Calculated properties

## Ba7Al4Ge9 [#42], (121) face
r2SCAN results
surface formation energy: 0.63 J/m^2

## high-pressure clinoenstatite (MgSiO3)
r2SCAN results
atomic volume: 10.1 Å3/atom
expt.: MgSiO3 (Pbca): volume 10.40 Å³/atom (diffraction)

## CoAl7Si8O28 [P1]
r2SCAN results
calculated bandgap: 1.57 eV

## SnGe7Te8 [#160], sodium atom occupying a germanium lattice site
a hydrogen-like model (on r2SCAN+rVV10's band mass) results
remark: a hydrogen-like estimate
energy of the defect's acceptor level (E_VBM = 0): 0.00 eV
distance of the deepest charge transition level from the closer band edge: 0.00 eV

## SrLaMnTaO6 [#7]
a search for hops corrected in HSE06 (with a learned potential, which alone relaxed some or all structures) results
HSE06 3D percolation barrier for interstitial H migration: 0.649 eV

## Sr16BeZn7P16 [#1]
r2SCAN results
atomic volume: 25.8 Å3/atom

## Sc5ZrN6 [C2/m], (111) surface
the study of adsorption in BEEF-vdW (on RPBE's structures) results
BEEF-vdW uncertainty in the adsorption energy of CO: 0.17 eV

## w-AlN
r2SCAN+rVV10, without spin-orbit coupling, over all directions results
electron band mass: 0.31 m_e

## rutile GeO2 [P42/mnm]
r2SCAN results
formation energy from the elements: -1.82 eV/atom
expt.: formation enthalpy -580.2 kJ/mol (crII, 298.15 K)

## hcp Gd [P63/mmc], (0001) surface
r2SCAN results
remark: on (0001), with the saddle 0.51 eV below the gas
DFT-r2SCAN reaction barrier for H2O dissociation starting from the free molecule and clean surface: 0.00 eV

## Pt32F [#215], spin polarisation off
r2SCAN results
formation energy from the elements: 0.07 eV/atom

## Sr2Ru3O8 [#12]
r2SCAN results
net magnetization: 0.00 μB per atom

## CeCuPN [P4/nmm]
r2SCAN results
mass per unit volume: 6.50 g/cm3
energy above the convex hull of competing phases: 97 meV atom⁻¹
cohesion energy: 5.06 eV/atom
electronic density of states at the Fermi level N(EF): 0.43 per eV per atom

## stannite Cu2ZnSiTe4 [#121], (103) face
r2SCAN results
surface formation energy: 0.44 J/m^2

## Ca2CeO4 [#55]
a calculation of effective masses (r2SCAN on HSE06's structure, without spin-orbit coupling) results
remark: or more
largest principal value of the conduction-band effective mass tensor: 50 m_e

## spinel ZnIn2O4 [Fd-3m]
HSE06 results
calculated bandgap: 2.95 eV